Calculated properties

Compound	Space group	Case	Method	Remark	Result	measured
trigonal Nb2C	P-3m1	-1% (11-20) biaxial strain	r²SCAN	-	mean density of states in a window of roughly ±0.2 eV centred on E_F 0.345 states/eV per atom; mean Fermi velocity ⟨v_F⟩ 3.372 10⁵ m/s; energy difference ΔE with respect to the unstrained lattice 4.300 meV/atom; mean in-plane normal stress in the tension-positive convention -4.888 GPa	-
orthorhombic CaPb2Hf3O9	Cmmm	-	r²SCAN	-	average volume per atom 13.8 A^3/atom	-
cubic YGaBr6	Fm-3m	-	AM05	-	Poisson's ratio ν_H in the Hill approximation 0.279; longitudinal wave speed c_L in a polycrystal 3.949 km s⁻¹; transverse sound velocity v_t of the polycrystalline aggregate 2.186 km s⁻¹; Θ_D (elastic) 216.6 K	-
hexagonal LaErNi4Ga2	P-6m2	-	PET-OMat-S (machine-learned potential)	-	average volume per atom 17.2 A^3/atom	-
cubic MgScRhPt	F-43m	-	PET-MAD-S 1.6 (machine-learned potential)	-	average volume per atom 15.9 A^3/atom	-
tetragonal La2Fe2O3S2	I4/mmm	-	r²SCAN	-	maximum spin magnetic moment on a single atom 3.545 μ_B	ordered moment = 3.3 μB (anti-Sr2MnO2Mn2Sb2 type, tetragonal, for Fe, 1.8 K, neutron powder diffraction)
cubic Ti2Cu6B	Fm-3m	keeping the Ti2Ir6B lattice	r²SCAN	-	mean density of states in a window of roughly ±0.2 eV centred on E_F 0.775 states/eV per atom; spin polarisation in the vicinity of the Fermi level 27.32 %; maximum spin magnetic moment on a single atom 1.169 μ_B	-
monoclinic CrTa4NbB6	P2/m	-	r²SCAN	-	formation enthalpy -0.53 eV per atom	-
Ge2Sn3ZnO6	P4mm	-	SevenNet-0 (machine-learned potential)	doubtful: it includes the strain energy of another functional's geometry	formation enthalpy -1.17 eV per atom	-
rhombohedral ZnAsP	R3m	-	TM	doubtful: it includes the strain energy of another functional's geometry	formation enthalpy 0.18 eV per atom	-
monoclinic In8Al2P8BiSb	Pm	keeping the In8Al2As8BiSb lattice	vdW-DF-cx	-	theoretical band-gap energy 0.00 eV	-
monoclinic Fe7Ni3	C2/m	+1% uniaxial deformation along [001]	GGA-PBEsol	-	magnetic moment 1.79 μB per atom	unstrained Fe0.7Ni0.3 (alloy, fcc, Fm-3m): saturation moment per atom = 1.16 μB (powder, 5 K, 5 μm single-crystal particles, magnetization curve extrapolation)